DFT results

AgBiV4O12 in P-1 (-1.5% uniaxial strain along [010]) was studied in DFT (PBE), where its volume equals 15.6 Å³/atom.
Ruddlesden-Popper Ba2PbO4 in I4/mmm (+1.8% shear strain between [001] and [110]) was studied in PET-OMAD-S (machine-learned potential), where its energy relative to the unstrained cell equals 0.643 meV/atom and its shear stress equals 0.664 GPa.
tetragonal SrAl4 in I4/mmm (under biaxial strain of -1.5% in the (110) plane) was studied in DFT (PBEsol), where its volume equals 21.4 Å³/atom.
Sc3AlN4 in P4/mmm (-1.2% uniaxial strain along [110]) was studied in DFT (PBEsol), where its energy relative to the unstrained cell equals 1.875 meV/atom and its uniaxial stress, positive in tension equals -4.658 GPa.
Within LDA+U, pyrolusite (MnO2) (under biaxial strain of -1.5% in the (001) plane) is found to have a computed smallest direct gap of 0.458 eV. Experiment gives unstrained MnO2 (P42/mnm) a band gap of 0.26 eV (powder).
Within DFT (PBE), trigonal MgZnO2 in P3m1 (+3.6% biaxial strain in (0001), no Poisson relaxation) is found to have a mean distance to the nearest neighbour of 2.042 Å, a shortest distance from Mg to its first shell of neighbours of 2.043 Å and a longest distance from Mg to its first shell of neighbours of 2.043 Å.
Within DFT (PBEsol), orthorhombic HfZr2TiO8 in Pmm2 is found to have a formation energy of -3.35 eV/atom.
Within DFT (PBEsol), hexagonal Sc2InBi3 in P-6m2 (remark: doubtful: it includes the strain energy of another functional's geometry) is found to have a formation energy of -0.32 eV/atom.
Within DFT (PBEsol), a nanosheet of InS (+1.5% uniaxial strain along the shortest lattice vector) (remark: without LO-TO splitting) is found to have a highest zone-center phonon of 287 cm-1.
Within HSE06 hybrid DFT, monoclinic HfSi5N8 in Pm is found to have a computed band gap of 4.16 eV.
Mn3Pd5Ni6As7 in P-6 was studied in DFT (PBE), where its largest spin moment on one atom equals 2.240 μB.
tetragonal NaLaTi2O6 in P4/mmm was studied in HSEsol, where its computed band gap equals 3.39 eV.
Within PET-OMAD-S (machine-learned potential), hexagonal NbMoN2 in P-6m2 (remark: without LO-TO splitting) is found to have a highest zone-center phonon of 539 cm-1.
FeNi3 in Cmmm was studied in LAK (remark: doubtful: it includes the strain energy of another functional's geometry), where its formation energy equals -0.01 eV/atom.
tetragonal BaSrOSe in P4/mmm (at 2 GPa) was studied in HSE06 hybrid DFT, where its computed smallest direct gap equals 2.892 eV.
normal spinel Zn2SnO4 was studied in rigid-ion Morse (force field), where its volume equals 11.2 Å³/atom.
wurtzite BAs in P63mc (+2% biaxial strain in the (0001) plane, other dimensions held) was studied in WC, where its energy relative to the unstrained cell equals 11.98 meV/atom and its mean in-plane stress, positive in tension equals 7.149 GPa.
Within PET-OMAD-S (machine-learned potential), cubic LiPd7 in Fm-3m is found to have a formation energy of -0.16 eV/atom.
Within SevenNet-l3i5 (machine-learned potential), ScAu2 in I4/mmm is found to have a formation energy of -0.82 eV/atom. Experiment gives it a formation enthalpy of -250.2 kJ/mol (high-temperature direct synthesis calorimetry).
Within DFT (PBEsol), monoclinic Sn2STe in Cm ([100] axis strained uniaxially by -2%) is found to have an energy relative to the unstrained cell of 1.889 meV/atom and a uniaxial stress, positive in tension of -1.111 GPa.
Within PBE+U, orthorhombic EuSrGd4O8 in Pmc21 is found to have a magnetic moment of 2.50 μB/atom.
monoclinic Fe4Au2Ge2Si5 in C2/m was studied in DFT (PBE), where its volume equals 14.3 Å³/atom.
Within DFT (PBEsol), Ni (remark: doubtful) is found to have a bulk modulus of 228 GPa. As measured, Ni (Fm-3m) has a bulk modulus of 186 GPa.
rhombohedral BaCo2AsPO8 in R3 (under biaxial strain of -3% in the (0001) plane) was studied in DFT (PBE), where its largest spin moment on one atom equals 2.574 μB, its energy relative to the unstrained cell equals 12.85 meV/atom and its mean in-plane stress, positive in tension equals -5.266 GPa.